When Ru3Pt2Ag (Cm, No. 8) is calculated with DFT (r2SCAN), the average volume per atom is 14.7 Å³ per atom. We ran PET-OMat-S (machine-learned potential) on Ba2SrGe6 (Immm, No. 71) and found that its average volume per atom is 31.1 Å³ per atom. We ran SevenNet-0 (machine-learned potential) on MoWCo4Ni2 (Cmmm, No. 65) and found that its average volume per atom is 11.9 Å³ per atom. We ran DFT (r2SCAN) on Y2NiZn (Fm-3m, No. 225) and found that its average volume per atom is 20.8 Å³ per atom. We ran PET-OMat-S (machine-learned potential) on CsKAgSb (Ama2, No. 40) and found that its average volume per atom is 40.1 Å³ per atom. We ran r²SCAN+D3(BJ) on LiBi3O4At2 (Amm2, No. 38) and found that its average volume per atom is 21.3 Å³ per atom. When Cd6SSe4Te (C2) is calculated with PET-MAD-S 1.6 (machine-learned potential), the average volume per atom is 29.2 Å³ per atom. We ran DFT (r2SCAN) on Ta2RuCo2Ni3 (Amm2, No. 38) and found that its average volume per atom is 12.5 Å³ per atom. When Mn2Fe2Ni3 (Imm2) is calculated with DFT (r2SCAN) (remark: doubtful), the average volume per atom is 12.0 Å³ per atom. When Ag2In2STe2Se (C2, No. 5) is calculated with hybrid DFT (HSE06), the average volume per atom is 30.2 Å³ per atom. When RbNaPb2As2 (P3m1) is calculated with MACE-MPA-0 (machine-learned potential), the average volume per atom is 33.5 Å³ per atom. When silicon phosphide (R3m, No. 160) is calculated with PBEsol+D3(BJ) (remark: doubtful: it relaxed to a cell whose proportions differ from the given one's by over 8%), the average volume per atom is 18.6 Å³ per atom. In experiments on SiP (Cmc21), the volume is 20.64 Å³/atom (293 K, diffraction). When PtSe2 (Pa-3) is calculated with HISS, the average volume per atom is 19.1 Å³ per atom. As measured, PtSe2 (P-3m1) has a volume of 20.18 Å³/atom (diffraction). We ran hybrid DFT (HSE06) on Zr3Pd4Sb2As2 (I-42m, No. 121) and found that its average volume per atom is 21.3 Å³ per atom. We ran MACE-MPA-0 (machine-learned potential) on RhPdAgIn (F-43m, No. 216) and found that its average volume per atom is 16.8 Å³ per atom. When Hf3Zr3Ga2O2 (Cm, No. 8) is calculated with hybrid DFT (HSE06), the average volume per atom is 16.6 Å³ per atom.